{"compound": "HfSb", "space_group": "No. 198", "method": "DFT (r2SCAN)", "compression modulus [GPa]": 118}
{"compound": "K2PdSe2", "space_group": "No. 36", "method": "PET-OMat-S (machine-learned potential)", "compression modulus [GPa]": 27}
{"compound": "Rb8AgAuBr6", "space_group": "Immm", "method": "PET-OMAD-S (machine-learned potential)", "compression modulus [GPa]": 12}
{"compound": "AlIrMgZr", "space_group": "No. 216", "method": "DFT (PBEsol)", "compression modulus [GPa]": 151}
{"compound": "Pu4BiP3", "space_group": "Pm-3m", "method": "DFT (PBEsol)", "compression modulus [GPa]": 81}
{"compound": "Cu2Ga2La", "space_group": "No. 129", "method": "DFT (PBEsol)", "compression modulus [GPa]": 96}
{"compound": "ordered Ta0.125Nb0.875", "space_group": "No. 139", "method": "PET-MAD-S 1.6 (machine-learned potential)", "compression modulus [GPa]": 108}
{"compound": "Na2SiSe3", "space_group": "P21/c", "method": "MACE-MPA-0 (machine-learned potential)", "compression modulus [GPa]": 19}
{"compound": "Au3Cu3Pt2", "space_group": "No. 6", "system": "Pm ordered phase, 43% dissimilar pairs", "method": "SevenNet-0 (machine-learned potential)", "compression modulus [GPa]": 149}
{"compound": "RuB (ruthenium monoboride)", "space_group": "No. 71", "method": "DFT (r2SCAN)", "compression modulus [GPa]": 306, "experimental value": "RuB (P-6m2): bulk modulus 261 GPa (powder)"}
{"compound": "K2IrBr5", "space_group": "P4/mmm", "method": "MACE-MPA-0 (machine-learned potential)", "compression modulus [GPa]": 11}
{"compound": "Ag2CuPS4", "space_group": "Ama2", "method": "MACE-MPA-0 (machine-learned potential)", "compression modulus [GPa]": 55}
{"compound": "ordered Ta0.5Nb0.5N", "space_group": "No. 44", "method": "PET-MAD-S 1.6 (machine-learned potential)", "compression modulus [GPa]": 274}
{"compound": "CuGaMgTe3", "space_group": "No. 8", "method": "DFT (PBEsol)", "compression modulus [GPa]": 48}
{"compound": "Cs3H2F", "space_group": "Cmcm", "method": "SevenNet-0 (machine-learned potential)", "compression modulus [GPa]": 10}
{"compound": "TiC (titanium carbide)", "space_group": "No. 194", "method": "DFT (PBEsol)", "compression modulus [GPa]": 243, "experimental value": "TiC (Fm-3m): bulk modulus 247 GPa (initial value from lattice parameter compression, shock-based marker pressure scale, high-pressure X-ray diffraction)"}
{"compound": "RuIn3", "space_group": "P42/mnm", "method": "DFT (PBEsol)", "compression modulus [GPa]": 97}
{"compound": "N2Na2Ti", "space_group": "No. 164", "method": "PET-MAD-S 1.6 (machine-learned potential)", "compression modulus [GPa]": 54}
{"compound": "MgTaCo2", "space_group": "Fm-3m", "method": "DFT (PBEsol)", "compression modulus [GPa]": 181}
{"compound": "CsCl-type AuSc", "method": "PET-OMAD-S (machine-learned potential)", "compression modulus [GPa]": 108}
{"compound": "Ni2RuSi5Ti2", "space_group": "No. 107", "system": "I4mm ordered phase, 69% dissimilar pairs", "method": "DFT (PBEsol)", "compression modulus [GPa]": 177}
{"compound": "Mn2Mo", "space_group": "No. 12", "method": "DFT (PBEsol)", "compression modulus [GPa]": 251}
{"compound": "CTe2 (carbon ditelluride)", "space_group": "No. 205", "method": "HSE06+D3", "compression modulus [GPa]": 3}
{"compound": "Mo5Ta3", "space_group": "No. 44", "method": "PET-OMAD-S (machine-learned potential)", "compression modulus [GPa]": 230}
{"compound": "NbTe4Ti2", "space_group": "No. 12", "method": "PET-OMat-S (machine-learned potential)", "compression modulus [GPa]": 54}
{"compound": "Ge2SnSeTe2", "space_group": "Immm", "method": "PET-OMat-S (machine-learned potential)", "compression modulus [GPa]": 45}
{"compound": "Sc2Rh4TlAl", "space_group": "P4/mmm", "method": "DFT (r2SCAN)", "compression modulus [GPa]": 169}
{"compound": "Ti2V3Rh", "space_group": "R-3m", "method": "SevenNet-0 (machine-learned potential)", "compression modulus [GPa]": 159}
{"compound": "Ta4C5", "space_group": "I4/m", "method": "SevenNet-l3i5 (machine-learned potential)", "compression modulus [GPa]": 266}
{"compound": "Nb (niobium)", "space_group": "No. 227", "method": "hybrid DFT (HSE06)", "compression modulus [GPa]": 186, "experimental value": "Nb (Im-3m): bulk modulus 170.2 GPa (298 K, isothermal)"}
{"compound": "LuPdSn2", "space_group": "P4/nmm", "method": "PET-OMat-S (machine-learned potential)", "compression modulus [GPa]": 67}
{"compound": "Fe2LaSn", "space_group": "No. 194", "method": "DFT-LDA", "compression modulus [GPa]": 89}